First-principles data

| formula | space group | system | method | result | experiment |
|---|---|---|---|---|---|
| kyawthuite (bismuth antimonate) | - | - | r2SCAN+rVV10 with the gap of HSE06, with independent particles | 193 nm k value of the film 0.85; film n at 193 nm 2.53 | - |
| BaNiO3 | P63cm | - | r2SCAN meta-GGA | atomic volume 13 A^3/atom | BaNiO3 (P63mc): volume = 13.20 Å³/atom (diffraction) |
| PbLa2Te4 | I-42d | - | HSE06 hybrid DFT | calculated Eg 1.8 eV | - |
| Hg₃Cd₃In (110) surface | I4mm, #107 | - | r2SCAN meta-GGA | specific surface energy 0.3 J m⁻² | - |
| CsGaSCl2 | Immm | - | HSE06 hybrid DFT | calculated Eg 4.7 eV | - |
| ε-Cu₃Sn | Pmmn, #59 | - | r2SCAN, at 300 K with vibrations | V(300 K) from r2SCAN with phonon contributions 14.29 A^3/atom | volume = 14.05 Å³/atom (diffraction) |
| Cs₄Te₃S₃ (2̄11) surface | P1, #1 | - | r2SCAN+rVV10 | specific surface energy 0.3 J m⁻² | - |
| TaMnCo4 | P3m1 | - | r2SCAN meta-GGA | atomic volume 12 A^3/atom | - |
| SnTe (tin telluride) | Pnma, #62 | - | r2SCAN+rVV10 | atomic volume 32 A^3/atom | SnTe (Fm-3m): volume = 31.55 Å³/atom (diffraction) |
| MnInAlS₄ | I4̄, #82 | - | r2SCAN, with HSE06's ε∞ | static relative permittivity 8 | - |
| NiGe₂SiO₇ | P2₁, #4 | - | r2SCAN+U | atomic volume 11 A^3/atom | - |
| thortveitite-type yttrium disilicate | - | temperature: 300 | HSE06 hybrid DFT | lattice thermal cond. κ_latt ∥ c (T = 300 K, HSE06, Boltzmann eq.) 9.53 W/mK | thermal conductivity = 6.3 W/(m K) (polycrystal, 295 K, steady-state thermoreflectance) |
| NaGaGeSi₂As₂ | R3m, #160 | - | r2SCAN+rVV10 | ΔHf -0.2 eV per atom | - |
| CoPt₂ | Immm, #71 | - | r2SCAN meta-GGA | magnetization M 0.9 Bohr magnetons per atom | - |
| Y₄BrCl₃ | P3m1, #156 | - | r2SCAN+rVV10 | calculated Eg 0.6 eV | - |
| Ta10Ga5GeC2 | P1 | - | r2SCAN meta-GGA | shear modulus 84 GPa; elastic modulus (E) 220 GPa | - |